Calculated properties

## CaHgO2 (R-3m, no. 166)
an optimally tuned hybrid (PBE-based) results
tuned short-range Fock exchange fraction α: 24.7 %
position variance ⟨r²⟩ − ⟨r⟩² of the tuning Wannier function: 1.04 Å²

## K4P3H7 (R3)
r²SCAN results
optical dielectric constant: 2.81
wavenumber of the lowest optical phonon at the Γ point: -48 cm^-1
frequency of the highest optical mode at the Γ point (LO–TO splitting included): 2358 cm^-1

## AuRbSe (Cmcm, no. 63)
r2SCAN+rVV10 results
volume: 31.3 Å3/atom
experiment: volume 31.76 Å³/atom (diffraction)

## Na2Ca(CO3)2 (R-3)
r²SCAN results
magnetization M: 0.00 μB/atom

## NaNb2S4 (Pmm2, no. 25)
r2SCAN+rVV10 results
formation energy from the elements: -1.39 eV atom⁻¹

## perovskite sodium antimonate
r²SCAN results
static dielectric constant ε0 in the Fröhlich polaron model: 12.2

## LiTlTe (F-43m)
r2SCAN+rVV10 results
formation energy from the elements: -0.63 eV atom⁻¹

## Cu3Ga5As2Se6 (P-42m)
HSE06 results
calculated minimum vertical gap between the valence and conduction bands: 1.15 eV
mass density: 5.39 g/cm³
energy relative to the most stable decomposition products: 1 meV/atom